First-principles data

BaCaSi4 in C2221, +1.5% biaxial strain in the (010) plane; GGA-PBEsol; near-Fermi-level density of states (DOS, window half-width ≈ 0.4 eV): 0.241 states/eV per atom; E_strain: 3.939 meV atom⁻¹; half-trace of the in-plane stress tensor (compression negative): 1.819 GPa
ordered CaMg₁.₇₅Zn₀.₂₅ in Amm2; GGA-PBEsol; near-Fermi-level density of states (DOS, window half-width ≈ 0.4 eV): 0.660 states/eV per atom
barium gold gallium hydride Ba₂AuGaH₈ in P4mm; PBE+D3(BJ); near-Fermi-level density of states (DOS, window half-width ≈ 0.4 eV): 0.101 states/eV per atom
HfZrN2 in P-6m2; GGA-PBE; near-Fermi-level density of states (DOS, window half-width ≈ 0.4 eV): 0.266 states/eV per atom; relative energy E_rel (reference: P3m1 ordering): 0.675 meV atom⁻¹
C₂GePb₃ in Cm; PBE+D3; near-Fermi-level density of states (DOS, window half-width ≈ 0.4 eV): 0.164 states/eV per atom
titanium vanadium niobium oxide TiV₂NbO₈ in Pm; PBE+U; near-Fermi-level density of states (DOS, window half-width ≈ 0.4 eV): 0.224 states/eV per atom; spin polarization around the Fermi energy: 70.21 %; largest atomic spin magnetic moment: 1.472 μB
TiCrN2 in P-3m1; r2SCAN meta-GGA; near-Fermi-level density of states (DOS, window half-width ≈ 0.4 eV): 0.304 states/eV per atom; spin polarization around the Fermi energy: 4.25 %; largest atomic spin magnetic moment: 2.814 μB
tungsten molybdenum nitride W₂MoN₃ in P3m1, biaxially strained by +1% in the (0001) plane; GGA-PBE; near-Fermi-level density of states (DOS, window half-width ≈ 0.4 eV): 0.711 states/eV per atom; half-trace of the in-plane stress tensor (compression negative): 3.825 GPa
titanium vanadium nitride Ti₄V₃N₇ in C2/m, -1% axial strain in the [100] direction; GGA-PBEsol; near-Fermi-level density of states (DOS, window half-width ≈ 0.4 eV): 0.477 states/eV per atom; E_strain: 1.170 meV atom⁻¹; axial stress under uniaxial loading (tensile positive): -4.131 GPa
ordered Zr₀.₅Ti₄.₅Ge₃ in Amm2, biaxially strained by +1.6% in the (010) plane; r2SCAN meta-GGA; near-Fermi-level density of states (DOS, window half-width ≈ 0.4 eV): 0.698 states/eV per atom; E_strain: 6.534 meV atom⁻¹; half-trace of the in-plane stress tensor (compression negative): 3.932 GPa
copper manganese antimonide CuMnSb in I4̄m2, uniaxial [001] strain of +2%, laterally clamped; GGA-PBE; near-Fermi-level density of states (DOS, window half-width ≈ 0.4 eV): 0.386 states/eV per atom; largest atomic spin magnetic moment: 3.775 μB; vs experiment: unstrained CuMnSb (F-43m): ordered moment 3.4 μB (for Mn, 10 K, time-of-flight neutron powder diffraction refinement)
intermetallic AuCu₅Sn₆ in P3̄m1, +1.5% axial strain in the [0001] direction; optB86b-vdW; near-Fermi-level density of states (DOS, window half-width ≈ 0.4 eV): 0.332 states/eV per atom
intermetallic NbW in Cmmm; AM05; near-Fermi-level density of states (DOS, window half-width ≈ 0.4 eV): 0.694 states/eV per atom
silver tin antimonide Ag₁₂Sn₃Sb in Pmm2; r2SCAN meta-GGA; near-Fermi-level density of states (DOS, window half-width ≈ 0.4 eV): 0.250 states/eV per atom
hafnium zirconium titanium nitride HfZr₂TiN₄ in Pmm2, ordered, space group Pmm2, 62% unlike pairs; r2SCAN meta-GGA; near-Fermi-level density of states (DOS, window half-width ≈ 0.4 eV): 0.288 states/eV per atom
N₈Si₃Zr₃ in R3̄m; GGA-PBE; near-Fermi-level density of states (DOS, window half-width ≈ 0.4 eV): 0.085 states/eV per atom
niobium telluride NbTe₂ in Pa3̄; DFT-LDA; near-Fermi-level density of states (DOS, window half-width ≈ 0.4 eV): 1.321 states/eV per atom
hafnium vanadium oxide HfV₃O₈ in P2/m; LAK; near-Fermi-level density of states (DOS, window half-width ≈ 0.4 eV): 0.389 states/eV per atom; spin polarization around the Fermi energy: 99.97 %; largest atomic spin magnetic moment: 1.299 μB
C₅GeSi₅Sn in Cm, biaxially strained by +1% in the (001) plane; vdW-DF-cx; near-Fermi-level density of states (DOS, window half-width ≈ 0.4 eV): 0.153 states/eV per atom
SSe₇SnW₃ in P3m1; DFT-LDA; near-Fermi-level density of states (DOS, window half-width ≈ 0.4 eV): 0.169 states/eV per atom
Eu₃F₂In₂O₅ in I4/mmm; LDA+U (remark: doubtful); near-Fermi-level density of states (DOS, window half-width ≈ 0.4 eV): 0.125 states/eV per atom; spin polarization around the Fermi energy: 82.01 %
zirconium copper antimonide Zr₅CuSb₃ in P6₃/mcm; WC; near-Fermi-level density of states (DOS, window half-width ≈ 0.4 eV): 0.618 states/eV per atom
Ge₅Si₆Sn in P3m1, uniaxial [0001] strain of +2%, laterally clamped; rev-vdW-DF2; near-Fermi-level density of states (DOS, window half-width ≈ 0.4 eV): 0.077 states/eV per atom
MoReS₃Se in P3m1; GGA-PBE; near-Fermi-level density of states (DOS, window half-width ≈ 0.4 eV): 0.439 states/eV per atom; spin polarization around the Fermi energy: 11.57 %; largest atomic spin magnetic moment: 0.457 μB